KCdSbI5Br in P1, triclinic by r2SCAN meta-GGA → polycrystalline shear modulus in the Voigt-Reuss-Hill approximation 4.86 GPa, Young's modulus (Voigt–Reuss–Hill average) 12.82 GPa, ν_H 0.320, longitudinal sound speed in the polycrystalline material 2.077 km/s, transverse wave speed c_T in a polycrystalline solid 1.069 km/s
InGa2N3 in Imm2, orthorhombic, -1% biaxial strain parallel to (100) by HSE06 hybrid DFT → calculated minimum direct band gap 2.020 eV
In2Ga2S3Se in Cm, monoclinic, +3% biaxial strain parallel to (100) by SevenNet-0+D3(BJ) (machine-learned potential) → strain energy 13.17 meV/atom, mean biaxial stress (tension positive) 2.675 GPa
SrPtGe3 in I4mm, at 5 GPa by DFT-LDA → V/N 19.0 Å3/atom
NaInGeO4 in I-4, tetragonal by r2SCAN meta-GGA → V/N 16.1 Å3/atom
Pb3SnSeTe3 in P4/mmm, +2% biaxial strain in the (001) plane by DFT-LDA → strain energy 10.87 meV/atom, mean biaxial stress (tension positive) 2.673 GPa
BaMg5P4 in P-3m1, trigonal by DFT-LDA → calculated band gap E_g 0.78 eV
Pt3TeS5 in Cm, monoclinic, uniaxial [010] strain of -3% by r2SCAN+D3(BJ) → lattice constant a 12.59 Å, cell length b 3.519 Å, length of lattice vector c 8.238 Å, mass density 8.069 g/cc, average nearest-neighbor distance ⟨d_NN⟩ 2.410 Å, shortest Pt–X distance (X in the first shell) 2.367 Å
TiNb2AlC3 in R3m, rhombohedral by RPA@r2SCAN → formation energy -0.39 eV atom⁻¹
Ga2Al3BN2As4 in Cm by HSE06 hybrid DFT → formation energy -0.24 eV atom⁻¹
Pt2SeS in Fmmm, orthorhombic by SG4 → formation energy -0.28 eV atom⁻¹
BaHfP2 in C2/m, monoclinic by HSE06 hybrid DFT → calculated band gap E_g 0.00 eV
K2CuIrH6 in P-3m1, trigonal, +1% biaxial strain parallel to (0001) by vdW-DF-cx → strain energy 0.479 meV/atom, mean biaxial stress (tension positive) 0.556 GPa
CuGe2P3 in Cm, monoclinic by HSE06 hybrid DFT (remark: doubtful) → calculated band gap E_g 0.46 eV [measured: CuGe2P3 (phase not stated): band gap 0.9 eV (298 K)]
Ge3Sn6C in R3m, rhombohedral by rev-vdW-DF2 (remark: doubtful: it includes the strain energy of another functional's geometry) → formation energy 0.34 eV atom⁻¹
Sr3CdIn6O12Te in R3m, rhombohedral by DFT (PBEsol) → conduction-band effective mass 0.34 m_0
CuIn2Sn2 in Fmm2, orthorhombic by PET-OMAD-S (machine-learned potential) → highest Γ-point phonon frequency of the simulation cell 139.2 cm^-1
Lu2In2GaN5 in R-3m, rhombohedral by r2SCAN meta-GGA → formation energy -0.79 eV atom⁻¹
Y3RuNi2 in P4/mmm by MACE-MPA-0 (machine-learned potential) → lowest ω_opt(Γ) (< 0 if imaginary) 56.23 cm^-1
Ba2ScO3Cl in P4/nmm, tetragonal by HSE06 hybrid DFT → calculated minimum direct band gap 5.237 eV
ZnIn2GeO6 in R3, rhombohedral by r2SCAN+D3(BJ) → lowest ω_opt(Γ) (< 0 if imaginary) 115.0 cm^-1, average electronic part of the relative permittivity 4.280, n_∞ (orientational average) 2.069, birefringence (n_e − n_o) -0.055
Al2PSb in Pmn2_1, orthorhombic by DFT (PBEsol) → lowest ω_opt(Γ) (< 0 if imaginary) 36.13 cm^-1, average lattice thermal conductivity at 300 K 24.28 W/mK, average κ_L at 300 K (isotopically pure) 24.62 W/mK
InGa3PAs3 in Pmm2 by r2SCAN+D3(BJ) → V/N 23.1 Å3/atom
In2AlGaP2Sb2 in Cm, monoclinic, -0.8% biaxial strain parallel to (010) by revTPSS → calculated band gap E_g 0.55 eV
ilmenite-type magnesium metagermanate in R-3, rhombohedral by HSE06 hybrid DFT → calculated band gap E_g 6.00 eV [measured: MgGeO3 (Pbca): optical gap 5.68 eV (polycrystal, 295 K, diffuse reflectance)]
MgHgSn2As3P in P1, triclinic by vdW-DF2 (remark: without LO-TO splitting) → maximum zone-center phonon frequency (no LO-TO splitting) 309 cm^-1
Cu2ZnGeTe4 in I-4, tetragonal, +1% biaxial strain parallel to (110) by DFT (PBEsol) → calculated band gap E_g 0.00 eV
MoRu2Al in P4/mmm, tetragonal by r2SCAN+rVV10 → electronic density of states near the Fermi level (within about 0.2 eV) 0.551 states/eV per atom, average Fermi velocity 5.155 10⁵ m/s
Cu2SiO3 in Cmc2_1, orthorhombic, +0.8% biaxial strain parallel to (100) by HSE06+D3(BJ) → lowest ω_opt(Γ) (< 0 if imaginary) 56.50 cm^-1
Sn4SSeTe2 in R-3m, rhombohedral, under 3 GPa pressure by DFT (PBEsol) (remark: without LO-TO splitting) → maximum zone-center phonon frequency (no LO-TO splitting) 203 cm^-1
CsRbLi2Te2 in P4mm by r2SCAN meta-GGA (remark: without LO-TO splitting) → maximum zone-center phonon frequency (no LO-TO splitting) 312 cm^-1
VInO2 in R-3m, rhombohedral by DFT-LDA → net magnetization 0.00 μ_B/atom